Calculated properties

When TiSe2 (P-3m1) is measured, the volume is 21.80 Å³/atom (diffraction).
Q: What does r2SCAN+D3(BJ)-ATM give for 1T-TiSe2 [P-3m1, trigonal]?
A: The cell volume per atom is 22.0 Å^3/atom.

Q: What does PBEsol give for monoclinic K6CSe [C2/m, monoclinic]?
A: The DOS near EF (about ±0.4 eV) is 0.630 states/eV per atom.

Q: What does PBEsol give for hexagonal AuAg [P-6m2, hexagonal]?
A: The lattice parameter a is 2.866 Å, the unit cell dimension c is 4.730 Å, the density is 15.05 g/cm3, the mean nearest-neighbour distance is 2.866 Å and the minimum nearest-neighbour distance is 2.866 Å.

Q: What does PBE+D3(BJ)+SOC give for monoclinic ordered Al0.25In0.5Ga0.25P0.75As0.25 [Cm, monoclinic] (remark: doubtful: it includes the strain energy of another functional's geometry)?
A: The enthalpy of mixing ΔH_mix from the Cm end members In3GaP3As and Al3GaP3As is -1.355 meV/atom.

Task: estimate the PBE result for trigonal Na4TeSeO6 [P3, trigonal] (remark: doubtful: it includes the strain energy of another functional's geometry).
Answer: enthalpy of mixing ΔH_mix from the P321 end members Na2TeO3 and Na2SeO3 0.849 meV/atom

Task: estimate the LDA result for a 2D form of Bi2Sb4Te9.
Answer: electron affinity 4.72 eV

Task: estimate the PBE result for the Lu_La defect in α-ThSi2-type LaSi2 [I41/amd, tetragonal] (1 of 10 replaced).
Answer: substitution energy 0.89 eV

Q: What does LDA give for the (001) tetragonal K2MnF4 surface [I4/mmm, tetragonal] (film 19.7 angstroms in thickness) (remark: doubtful: it includes the strain energy of another functional's geometry)?
A: The surface formation energy is 0.33 J/m2.

Task: estimate the PBE+D3(BJ) result for the V_Bi× defect (next to 3 S and 3 Te) in triclinic BiSbSTe2 [P1, triclinic] (supercell of 30 atoms).
Answer: net magnetic moment of the simulation cell (spin only) 0.993 μB and maximum local spin moment 0.182 μB

Q: What does HSE06@PBE give for the (11-20) hexagonal CaFCl surface [P63/mmc, hexagonal] (film 7.8 angstroms in thickness)?
A: The electron affinity is 1.44 eV.

Q: What does PBEsol give for a thin (100)-oriented layer of TaWO4 (thickness ≈ 10 Å, indexed as {110} in the underlying tetragonal cell)?
A: The lattice parameter a is 2.760 Å, the lattice parameter b is 7.047 Å, the mean nearest-neighbour distance is 1.969 Å and the z_max − z_min of the atomic positions is 9.807 Å.

As measured, PbTe (Fm-3m) has an ionisation energy of 4.9 eV (photoemission threshold).
Q: What does PBE give for the (001) rocksalt PbTe surface (film 9.8 angstroms in thickness)?
A: The ionization potential is 4.59 eV.

Q: What does rVV10 give for Cl substituting for Se (site 6 of 6) in SnGe7Se8 [Cm] (1 in 16)?
A: The substitution energy is -0.10 eV.

Q: What does optB88-vdW give for WC-type NbN [P-6m2, hexagonal]?
A: The DOS near EF (about ±0.4 eV) is 0.132 states/eV per atom.

Task: estimate the r²SCAN result for monoclinic ordered TaWMoAs2.5P0.5 [Cm, monoclinic] (remark: doubtful: it includes the strain energy of another functional's geometry).
Answer: enthalpy of mixing ΔH_mix from the Amm2 end members TaWMoP3 and TaWMoAs3 9.475 meV/atom

Task: estimate the PBE result for the (11-20) rhombohedral CoAl surface [R-3m, rhombohedral] (film 6.8 angstroms in thickness).
Answer: surface formation energy 1.85 J/m2

Task: estimate the vdW-DF-cx result for the (100) melilite-type La2Si3N4O3 surface (film 3.9 angstroms in thickness) (remark: doubtful: it includes the strain energy of another functional's geometry).
Answer: surface formation energy 1.91 J/m2

Task: estimate the PBE0@PBE result for the (010) surface of Al4P3As [Cm] (9.8 Å film).
Answer: calculated bandgap 2.24 eV

Q: What does PBEsol give for rhombohedral MnIr3Si4 [R3, rhombohedral]?
A: The lattice parameter a is 6.626 Å, the unit cell dimension c is 8.050 Å, the density is 12.11 g/cm3, the mean nearest-neighbour distance is 2.434 Å and the mean bond length at the Mn site for 13-fold coordination is 2.665 Å.

Task: estimate the PET-OMat-S (machine-learned potential) result for the (100) monoclinic TaAsP surface [C2/m, monoclinic] (film 11.9 angstroms in thickness).
Answer: surface formation energy 1.30 J/m2

Q: What does PBEsol give for P substituting for S in a sheet of In6TeSe3S2 (1 in 6)?
A: The calculated largest energy gap near the Fermi level is 1.062 eV and the calculated E_LUMO − E_HOMO is 0.158 eV.

Q: What does rev-vdW-DF2 give for a sheet of ZrOS [P3m1] (2 layers) (remark: doubtful)?
A: The electron affinity is 3.22 eV.

Task: estimate the HSE03 result for Nb substituting for Ti in ZrTiO4 [Pmma] (25% Nb) (remark: doubtful).
Answer: net magnetic moment of the simulation cell (spin only) 0.000 μB and maximum local spin moment 0.000 μB

Q: What does PBE+D3(BJ) give for the As_Se defect (site 1 of 3) in trigonal ordered In0.25Ga0.75Se0.75S0.25 [P3m1, trigonal] (1 of 12 replaced)?
A: The lattice parameter a is 3.816 Å, the unit cell dimension c is 15.57 Å, the mean distance between the dopant and its 3 nearest neighbours is 2.427 Å and the relative change in mean atomic volume is -1.114 %.